Computed values

1. rutile MnF2 (P42/mnm), neutral Li interstitial, 24-atom cell: PBE calculated widest band gap in the vicinity of the Fermi level 1.842 eV, calculated HOMO-LUMO energy gap ΔE_HL 0.000 eV [observed: undoped MnF2 (rutile, P42/mnm): band gap 9.0 eV]
2. YN (P63/mmc): r²SCAN calculated widest band gap in the vicinity of the Fermi level 1.110 eV, calculated HOMO-LUMO energy gap ΔE_HL 1.110 eV [observed: YN (Fm-3m): band gap 1.5 eV]
3. ordered CuIn0.25Ga0.75O2 (P2/m, No. 10), neutral indium antisite on the gallium site (site 2 of 3), 32-atom cell: r²SCAN calculated widest band gap in the vicinity of the Fermi level 1.033 eV, calculated HOMO-LUMO energy gap ΔE_HL 1.033 eV
4. Ta2NbVO10 (Pm, No. 6): LAK calculated widest band gap in the vicinity of the Fermi level 1.903 eV, calculated HOMO-LUMO energy gap ΔE_HL 1.903 eV
5. ZnSiN2 (R3m, No. 160): PBE+D3(BJ) calculated widest band gap in the vicinity of the Fermi level 0.627 eV, calculated HOMO-LUMO energy gap ΔE_HL 0.627 eV
6. Cd2Zn4Se3Te3 (P3m1, No. 156), aluminum on the cadmium site (site 2 of 2), 16.7% Al: r²SCAN calculated widest band gap in the vicinity of the Fermi level 0.781 eV, calculated HOMO-LUMO energy gap ΔE_HL 0.000 eV
7. Mg3SeTe2 (C2/m, No. 12), chlorine on the selenium site, 12.5% Cl: PBEsol calculated widest band gap in the vicinity of the Fermi level 0.505 eV, calculated HOMO-LUMO energy gap ΔE_HL 0.000 eV
8. Ga2AlAs3 (Cm, No. 8), neutral interstitial oxygen, 30-atom cell: PBEsol calculated widest band gap in the vicinity of the Fermi level 0.953 eV, calculated HOMO-LUMO energy gap ΔE_HL 0.953 eV
9. spinel CdGa2O4 (Fd-3m, No. 227): PBE0@PBE calculated widest band gap in the vicinity of the Fermi level 3.763 eV, calculated HOMO-LUMO energy gap ΔE_HL 3.763 eV [observed: band gap 3.5 eV (powder, diffuse reflectance)]
10. Mg3S2Se (C2/m, No. 12), under +2% of biaxial strain in the (11-20) plane ({110} on the underlying cubic axes): PBE+D3(BJ) calculated widest band gap in the vicinity of the Fermi level 1.837 eV, calculated HOMO-LUMO energy gap ΔE_HL 1.837 eV
11. AlPS4 (P-42c, No. 112), zinc on the aluminum site, 1 in 4: LDA calculated widest band gap in the vicinity of the Fermi level 2.141 eV, calculated HOMO-LUMO energy gap ΔE_HL 0.000 eV
12. Ga4TeSeS2 (P3m1), Al substituting for Ga (site 4 of 4), 1 in 16: HSE06@PBE calculated widest band gap in the vicinity of the Fermi level 1.013 eV, calculated HOMO-LUMO energy gap ΔE_HL 1.013 eV